Calculated properties

In the lab, Sn2Rh (I4/mcm) shows a volume of 19.37 Å³/atom (diffraction). Calculations on tetragonal Sn<sub>2</sub>Rh [I4/mcm, #140] with HSE12s yield an atomic volume of 19 Å³/atom.